When Ir2NiRuAl4 [Cmmm] is calculated with SevenNet-0 (machine-learned potential), the atomic volume is 13.3 A^3/atom.
We ran PBE+U on HfTiO2S2 [Cmmm] (at p = 4 GPa) and found that its atomic volume is 15.5 A^3/atom.
When CrVS2Se2 [P3m1] is calculated with rev-vdW-DF2, the mean density of states in a window of roughly ±0.2 eV centred on EF is 0.372 states/eV per atom, the spin polarisation in the vicinity of the Fermi level is -21.49 % and the highest spin moment of any atom is 0.642 μB.
When CsRbI8 [Pc] (+2% biaxial strain in the (001) plane, other dimensions held) is calculated with HSE06@PBE, the calculated energy band gap is 2.62 eV.
When Sr6GaP5 [P6_3/mcm] is calculated with optB88-vdW (remark: doubtful: it includes the strain energy of another functional's geometry), the E_form is -1.18 eV/atom.
We ran DFT-PBE on PbCdS2 [P3m1] (at p = 3 GPa) and found that its (V − V0)/V0 is -6.608 %.
When Tl3NbSe4 [I-43m] is calculated with PET-OMat-S (machine-learned potential), the atomic volume is 32.7 A^3/atom.
We ran GFN1-xTB (tight binding) on WMo3S8 [P-6m2] (-2.4% biaxial strain in the (0001) plane, other dimensions held) (remark: doubtful: it relaxed to a cell whose proportions differ from the given one's by over 8%) and found that its lowest zone-centre optic mode frequency (negative when imaginary) is 16.73 cm⁻¹.
We ran DFT-PBE on In2GaAlS6 [P-6m2] and found that its lowest zone-centre optic mode frequency (negative when imaginary) is -103.5 cm⁻¹.
We ran DFT-PBEsol on ZnS (zinc sulfide) [P6_3mc] (lattice parameters set to ZnSe values) and found that its static εr is 11.6. In experiments on unstrained ZnS (F-43m), the static permittivity is 8.9 (300 K, oscillator fit to infrared reflectivity).
We ran GFN1-xTB (tight binding) on In2Ga3AlN6 [Pm] (biaxial ε∥ = -0.75%, (001) plane) and found that its atomic volume is 14.1 A^3/atom.
We ran PET-OMat-S (machine-learned potential) on ZrTiAs2 [P3m1] (P3m1 order with 32% unlike pairs) and found that its bulk modulus B is 116 GPa.
We ran DFT-PBEsol on MnFeCo4Ni2 [P3m1] (biaxial ε∥ = +1%, (0001) plane) and found that its mean density of states in a window of roughly ±0.2 eV centred on EF is 1.138 states/eV per atom, its spin polarisation in the vicinity of the Fermi level is -29.73 %, its highest spin moment of any atom is 2.324 μB, its strain energy per atom is 3.257 meV per atom and its mean biaxial stress (tension positive) is 4.793 GPa.
We ran PET-OMAD-S (machine-learned potential) on ZnSnN2 [R3m] and found that its atomic volume is 13.5 A^3/atom.
When Cs4HFBr2 [Cmmm] (lattice parameters set to Cs4HFI2 values) is calculated with PBE0@PBE, the calculated energy band gap is 4.46 eV.
We ran DFT-PBEsol on goethite (HFeO2) (FM ordering) (remark: doubtful) and found that its mean density of states in a window of roughly ±0.4 eV centred on EF is 0.651 states/eV per atom and its spin polarisation in the vicinity of the Fermi level is -21.79 %.
When In3AlPAs3 [R3m] (biaxial ε∥ = +0.75%, (0001) plane) is calculated with PET-OMat-S+D3(BJ) (machine-learned potential), the strain energy per atom is 1.064 meV per atom and the mean biaxial stress (tension positive) is 0.886 GPa.
We ran rev-vdW-DF2 on SnCd3Se2Te2 [P4mm] (-1.6% uniaxial strain along [110]) and found that its atomic volume is 26.4 A^3/atom.
We ran DFT-PBEsol on Mg5ZnO6 [P31m] (at p = 20 GPa) (remark: without LO-TO splitting) and found that its highest Γ-point phonon frequency is 657 cm⁻¹.
When ZnGeSi2O7 [C2] is calculated with DFT-PBEsol (remark: doubtful), the harmonic average of the effective mass of holes over crystal directions is 2.041 m0.
We ran DFT-PBEsol on HfZrAs4 [Pmn2_1] and found that its calculated energy band gap is 0.00 eV.
We ran DFT-PBEsol on HfTiNbN3 [I4mm] (+0.5% strain applied along the [110] axis) and found that its average lateral strain is -0.089 %.
When orthorhombic PVO4 [Cmcm] (-3.6% strain applied along the [100] axis) is calculated with DFT-PBE (remark: not the ground state), the highest spin moment of any atom is 1.503 μB, the strain energy per atom is 10.02 meV per atom and the σ (uniaxial, tension positive) is -7.989 GPa. In the lab, unstrained PVO4 (Cmcm) shows an ordered moment of 0.8 μB (for V, 2 K, neutron powder diffraction).
When ZrN (zirconium nitride) [Fm-3m] (lattice parameters set to NbN values) is calculated with DFT-PBEsol, the mean density of states in a window of roughly ±0.2 eV centred on EF is 0.294 states/eV per atom.